Computed values

With r²SCAN, we obtain for a free-standing 2D crystal of Al2SeS an ionization energy of 6.19 eV.
With GFN1-xTB (tight binding), we obtain for In2Ga5N7 [I-4m2, No. 119] a volume of 14.0 Å³ per atom.
With r2SCAN+D3(BJ)-ATM, we obtain for TiSiO4 [P-421m] a lowest optical phonon at the zone centre (negative if imaginary) of 62.33 cm⁻¹.
Calculations on Cd5S2Se2Te [I-4m2] with Stillinger-Weber (force field) yield a lowest optical phonon at the zone centre (negative if imaginary) of 53.21 cm⁻¹.
As measured, SnO2 (P42/mnm) has a volume of 11.91 Å³/atom (diffraction). Calculations on rutile SnO2 with r²SCAN yield a volume of 12.0 Å³ per atom.
With MS2, we obtain for MnFe2CoB2 [Cm, No. 8] (remark: doubtful: it includes the strain energy of another functional's geometry) a formation energy of -0.23 eV per atom.
In experiments on unstrained Zn3P2 (P42/nmc), the volume is 18.59 Å³/atom (diffraction). With MACE-MPA-0+D3(BJ) (machine-learned potential), we obtain for alpha-Zn3P2 [P42/nmc] (-1% uniaxial strain along [110]) a volume of 18.0 Å³ per atom.
Calculations on rock-salt TaC [Fm-3m] (+3% uniaxial strain along [001], other dimensions held) with LDA yield a calculated band gap of 0.00 eV.
With RPBE, we obtain for NiAgIn4 [I422, No. 97] (+1% (001) biaxial strain, out-of-plane dimension fixed) a density of states within about 0.2 eV of the Fermi level of 0.508 states/eV per atom.
With HSE, we obtain for PbRuO3 [Pm-3m, No. 221] (5 GPa) a largest spin moment on one atom of 1.098 μB.
Calculations on InGaAl2O6 [Cm, No. 8] with GGA-PBE yield a volume of 11.2 Å³ per atom.
With PET-OMAD-S (machine-learned potential), we obtain for Ta3WSe8 [Cmmm, No. 65] a volume of 22.1 Å³ per atom.